First-principles data

1. Ni4TiHf2Si4 in Immm, orthorhombic, neutral vacancy on the Hf sublattice, 33-atom cell, from the pure elements: DFT (PBEsol) formation energy 4.38 eV
2. Al2MoZr3N2 in P3m1, trigonal: HSE06 hybrid DFT calculated band gap 0.00 eV
3. SrCu in Pnma: r2SCAN+SOC density of states within about 0.4 eV of the Fermi level 0.539 states/eV per atom
4. CsCNSe in Pnma: rSCAN (remark: doubtful: it includes the strain energy of another functional's geometry) formation energy -0.48 eV/atom
5. scandium(III) selenide (Sc2Se3) in R-3m, rhombohedral, 2D slab, 1 layer: TASK ionization potential 6.88 eV
6. CuPt3Ca2As4 in C222, orthorhombic, Si dopant on an As site (site 2 of 3), 1 in 12: HISS density of states within about 0.4 eV of the Fermi level 0.270 states/eV per atom
7. BaBiSbO4 in C2/m: MACE-MPA-0+D3(BJ) (machine-learned potential) shear modulus (Hill average) 12.42 GPa, Young's modulus (Hill average) 31.99 GPa, highest zone-centre vibration of the computed cell 680.5 cm⁻¹, energy of mixing from BaBi2O4 and BaSb2O4 in the C2/m structure -7.833 meV/atom, Poisson's ratio (Hill average) 0.288
8. GaFeMn6N2 in Fm-3m, cubic, O dopant on a N site, 1 in 8: HISS net spin moment of the cell 100.2 μB, largest spin moment on one atom 3.637 μB
9. AuV2 in C2/m, monoclinic: r2SCAN meta-GGA density of states within about 0.2 eV of the Fermi level 0.948 states/eV per atom
10. zinc telluride (ZnTe) in P6_422, hexagonal, Pd dopant on a Zn site, 1 in 12: PBEsol+U calculated gap between filled and empty levels 0.000 eV
11. Ni3V, (10-10)-oriented slab, about 8 Å thick, with Cu for the outermost Ni: HSE06 hybrid DFT work function 4.76 eV
12. lithium stannate (Li2SnO3) in Cmc2_1, orthorhombic: HSE06@PBE calculated band gap 3.71 eV
13. ZnCd3S3Se in Cm, monoclinic, (010) surface plane, 4.1 Å film: r2SCAN meta-GGA electron affinity 3.53 eV
14. Au3Sb2 in R-3m, (11-20) surface, 7.9 Å film: rev-vdW-DF2 calculated band gap 0.00 eV
15. Ga3Sr2 in C2/c, monoclinic, Al dopant on a Ga site (site 3 of 3), 1 in 18: r2SCAN meta-GGA density of states within about 0.4 eV of the Fermi level 0.537 states/eV per atom
16. Sn2Ge8S2TeSe7 in Pm: r2SCAN meta-GGA (remark: doubtful: it includes the strain energy of another functional's geometry) energy of mixing from SnGe4SSe4 and SnGe4STe4 in the R3m structure 4.608 meV/atom
17. GaAl7N8 in Fmm2, neutral Al vacancy (site 3 of 4), 48-atom cell: r2SCAN meta-GGA (remark: doubtful: the moment doesn't fit the electron count, so bands are partly filled on this k-mesh) net spin moment of the cell 0.871 μB, largest spin moment on one atom 0.366 μB
18. ordered Ta0.6Nb0.4W in P2/m, monoclinic, (110) surface plane, 4.7 Å film: optPBE-vdW density of states within about 0.2 eV of the Fermi level 1.001 states/eV per atom
19. SnZrS2Te2 in Pm, monoclinic: HSEsol calculated band gap 0.00 eV
20. Ni2CoFe in P4/mmm, tetragonal, neutral Fe-on-Ni antisite, 32-atom cell: r2SCAN meta-GGA mean outward shift of the defect site's first shell of neighbours 0.021 Å, largest shift of a host atom 0.058 Å
21. CoFeSrSi2, (100)-oriented slab, about 12 Å thick, with Ca for the outermost Sr: r2SCAN meta-GGA (remark: doubtful) work function 4.32 eV
22. CrBO4 in I-4, tetragonal: HSE06 hybrid DFT calculated band gap 2.44 eV
23. Sb2AsS2 in C2/m, monoclinic: MS-B86bl calculated widest gap near the Fermi level 0.257 eV, calculated gap between filled and empty levels 0.257 eV
24. TlRbO in C2/m, monoclinic, (110) surface plane, 10.6 Å film: r2SCAN meta-GGA electron affinity 1.21 eV
25. TaZrSi, (001)-oriented slab, about 7 Å thick (on the ordered crystal's own axes), with Ti for the outermost Zr: mBEEF density of states within about 0.2 eV of the Fermi level 0.706 states/eV per atom
26. CdZn2Te3 in Cmc2_1, orthorhombic, (100) surface plane, 19.7 Å film: DFT (PBEsol) calculated smallest direct gap 1.444 eV
27. CoMn3 in Pm-3m, cubic, Ir dopant on a Co site, 1 in 8: DFT (PBEsol) (remark: doubtful) substitution energy -0.12 eV
28. Y2CBr2 in R-3m, sheet, 1 layer: rVV10 cleavage energy 0.31 J/m2
29. Cu3PtCo in Cm, monoclinic: EAM (force field) volume 12.1 Å³/atom
30. Ta4W4Mo3 in C2/m, (100) surface, 14.3 Å film: r2SCAN meta-GGA density of states within about 0.2 eV of the Fermi level 0.704 states/eV per atom
31. SnSrS2 in Pmn2_1, orthorhombic, (010) surface plane, 11.8 Å film: MS-B86bl (remark: doubtful: it includes the strain energy of another functional's geometry) surface energy 0.26 J/m2
32. FeAsSe in P21/c, (010) surface, 14.5 Å film: HSE06 hybrid DFT calculated band gap 0.36 eV [measured: bulk FeAsSe (P21/c): band gap 0.6 eV (Arrhenius slope of resistivity)]